## C18H24N6O6S2 (P-1, triclinic)
r2SCAN+rVV10 results
stiffness matrix element C44: 1.5 GPa
stiffness matrix element C55: 4.2 GPa
stiffness matrix element C66: 6.6 GPa
stiffness matrix element C14: -1.1 GPa
stiffness matrix element C15: -0.2 GPa
stiffness matrix element C16: 2.3 GPa

## LiAlF4 (P21/c, monoclinic)
DFT (r2SCAN) results
Al quadrupolar coupling constant C_Q (absolute value): 10.1 MHz
highest zero-field quadrupole resonance frequency of the Al nuclei: 3.03 MHz

## NaTl2AcBr6 (P21/c, monoclinic)
r2SCAN+rVV10 results
electric field gradient V_zz at Na: 0.21 ×10²¹ V/m²
η_Q(Na): 0.56
Na quadrupolar coupling constant C_Q (absolute value): 0.524 MHz
highest zero-field quadrupole resonance frequency of the Na nuclei: 0.275 MHz
electric field gradient V_zz at Tl: -4.53 ×10²¹ V/m²
η_Q(Tl): 0.83

## Sc2PtSi3 (Fmmm, orthorhombic)
DFT (r2SCAN) results
abs. cross section per particle volume (small sphere in water, 400–700 nm): 12 μm²/μm³
abs. cross section per particle volume (small sphere in water, 700–1350 nm): 5.5 μm²/μm³

## Sr3Cu2Ge3 (Cmcm, orthorhombic)
DFT (r2SCAN) results
theoretical VBM–CBM gap: 0.00 eV

## V6MnNi (Pm-3)
DFT (r2SCAN) results
interband ε_2 at 3 eV: 19
interband ε_2 at 5 eV: 9.7

## Rh6InGa5 (Cmmm, orthorhombic)
DFT (r2SCAN) results
nearest-neighbour bond length d(Rh–Ga): 2.58 Å
nearest-neighbour bond length d(Rh–In): 2.67 Å

## CeVF6 (C2/m)
r2SCAN+U results
effective mass of electrons: 12.00 m_e

## HfTi2Sn (P4/mmm, tetragonal)
DFT (r2SCAN) results
Re ε_r at 633 nm wavelength: -1.4
dielectric loss factor ε″ at 633 nm wavelength: 20

## KBaUCl6 (P-31c, trigonal)
r2SCAN+U results
J_s: 0.11 T

## Na2Pd3O7 (P-1)
hybrid DFT (HSE06) results
theoretical VBM–CBM gap: 2.74 eV

## NaCl-type NpTe
r2SCAN+rVV10 results
avg. Bader charge (Np): 1.40 e
avg. Bader charge (Te): -1.40 e

## La2Ru2Ge2B (C2/m)
DFT (r2SCAN) results
mean Bader atomic volume of lanthanum: 22.3 Å^3
mean Bader atomic volume of ruthenium: 20.8 Å^3
mean Bader atomic volume of germanium: 21.4 Å^3
mean Bader atomic volume of boron: 12.0 Å^3

## TiVPt2 (P4/mmm, tetragonal)
DFT (r2SCAN) results
N(E_F) with SOC: 0.52 per eV per atom
E_coh (SOC): 5.73 eV/atom

## MnIr3 (Cmmm, orthorhombic)
DFT (r2SCAN) results
resistivity–mean free path product along the worst axis: 9.75 ×10⁻¹⁶ Ω m²

## TlCuMn2Cl8 (P-3, trigonal)
r2SCAN+U+rVV10 results
basal-plane hole effective mass: 2.3 m_e
hole effective mass along c: 6.9 m_e

## K4CdBr6 (R-3c, rhombohedral)
r2SCAN+rVV10 results
mean Bader atomic volume of potassium: 21.7 Å^3
mean Bader atomic volume of cadmium: 16.8 Å^3
mean Bader atomic volume of bromine: 40.6 Å^3

## Sn2SbSe (P4mm, tetragonal)
r2SCAN+rVV10 results
PDOS(E_F) of tin 5s orbitals per eV per atom of Sn: 0.087
PDOS(E_F) of tin 5p orbitals per eV per atom of Sn: 0.16
PDOS(E_F) of antimony 5s orbitals per eV per atom of Sb: 0.037
PDOS(E_F) of antimony 5p orbitals per eV per atom of Sb: 0.36
PDOS(E_F) of selenium 4p orbitals per eV per atom of Se: 0.086

## Ba3Sr3Ca8 (C2/m, monoclinic)
DFT (r2SCAN) results
Ca–Ca nearest-neighbor distance: 3.81 Å
nearest-neighbour bond length d(Sr–Ca): 4.03 Å
nearest-neighbour bond length d(Ba–Ca): 4.10 Å

## FeOF (Pmc21, orthorhombic)
hybrid DFT (HSE06) results
theoretical minimum vertical gap between the valence and conduction bands: 3.87 eV

## Na3Sr2MoO6 (C2/m, monoclinic)
r2SCAN+U shifted to the HSE06 gap results
theoretical excess of the optical onset over the energy gap: 1.52 eV
absorption threshold for vertical transitions at α = 10 μm⁻¹: 3.88 eV
α_dir(589 nm): 0.0076 per μm
ideal PCE at 0.5 μm absorber thickness (direct transitions only): 5.3 %

## Sc5Pt4In (P4/mmm, tetragonal)
DFT (r2SCAN) results
formation energy per atom: -1.15 eV/atom

## Mn2Ni9Zn (P4/mmm, tetragonal)
DFT (r2SCAN) results
free-carrier plasma frequency: 4.88 eV
√⟨v_F²⟩: 4.25 ×10⁵ m/s
product of resistivity and mean free path: 10.2 ×10⁻¹⁶ Ω m²
min. plasma freq.: 4.56 eV
max. plasma freq.: 5.04 eV
figure of merit ρλ along the optimal transport axis: 9.24 ×10⁻¹⁶ Ω m²

## Ac6TeO12 (R-3, rhombohedral)
DFT (r2SCAN) results
electron mass m* in the basal (ab) plane: 0.57 m_e
electron mass parallel to the c-axis: 0.64 m_e

## YBi2Cu2O4Te2 (I4/mmm, tetragonal)
r2SCAN+rVV10 results
bulk modulus: 72 GPa

## SrPt3In3 (Pmmn, orthorhombic)
DFT (r2SCAN) results
avg. Bader charge (Sr): 1.45 e
avg. Bader charge (Pt): -1.11 e
avg. Bader charge (In): 0.63 e

## Hf3Zr3GaBi2 (P-62m, hexagonal)
DFT (r2SCAN) results
free-carrier plasma frequency: 2.00 eV
√⟨v_F²⟩: 3.35 ×10⁵ m/s
product of resistivity and mean free path: 43.3 ×10⁻¹⁶ Ω m²
min. plasma freq.: 1.41 eV
max. plasma freq.: 2.82 eV
figure of merit ρλ along the optimal transport axis: 22.3 ×10⁻¹⁶ Ω m²

## Lu2Pd2Pb (P4/mbm)
DFT (r2SCAN) results
volume per atom: 21.3 Å³/atom
observed: volume 21.07 Å³/atom (diffraction)

## Sr3Fe2O7 (I4/mmm, tetragonal)
hybrid DFT (HSE06) results
theoretical bandgap E_g for a single spin orientation: 2.10 eV

## Cu9Ta16O48 (Fmmm, orthorhombic)
DFT (r2SCAN) results
J_s: 0.096 T
DOS spin polarization at E_F: -100 %

## BaRh12P6 (R-3m, rhombohedral)
DFT (r2SCAN) results
formation energy per atom: -0.77 eV/atom

## PtIn6Ge2O9 (Fm-3m, cubic)
r2SCAN shifted to the HSE06 gap results
long-wavelength index of refraction: 2.47
electronic contribution to the dielectric constant: 6.12
n(589 nm): 2.71
absorption threshold for vertical transitions at α = 1 μm⁻¹: 2.65 eV
theoretical excess of the optical onset over the energy gap: 0.10 eV
absorption threshold for vertical transitions at α = 10 μm⁻¹: 2.95 eV